Formula & Space group & Case & Method & Result & lab value \\
\hline
Lu & P63/mmc & +1% uniaxial strain along [0001] & DFT (PBEsol) & lowest zone-center optical phonon frequency (negative if imaginary) 71.14 cm-1; phonon resistivity ρ$_{ph}$ perpendicular to c at room temperature 55.87 μΩ cm; c-axis resistivity due to electron-phonon scattering at room temperature 26.59 μΩ cm; electron-phonon coupling strength λ 0.591; mean free path of electrons at room temperature 2.549 nm & unstrained Lu (P63/mmc): resistivity = 76.6 μΩ cm (in the basal plane, 295 K, handbook value), resistivity = 34 μΩ cm (single crystal, along c, 298 K), electron–phonon coupling constant = 0.31 \\
tetragonal rutile SnO$_2$ & - & +1.5% biaxial strain in the (001) plane & DFT (PBEsol) & lattice strain Δd/d$_0$ of the (001) planes -0.998 % & - \\
GaBAs$_2$ & P-4m2 & -3.6% uniaxial strain along [110], other dimensions held & DFT (PBE) & strain energy per atom 11.17 meV/atom; uniaxial normal stress (compression negative) -5.415 GPa & - \\
double perovskite Ba$_2$MgWO$_6$ & Fm-3m & at 5 GPa & PET-OMat-S (machine-learned potential) & average volume per atom 13 Å³/atom & Ba2MgWO6 (Fm-3m) at ambient pressure: volume = 13.35 Å³/atom (diffraction) \\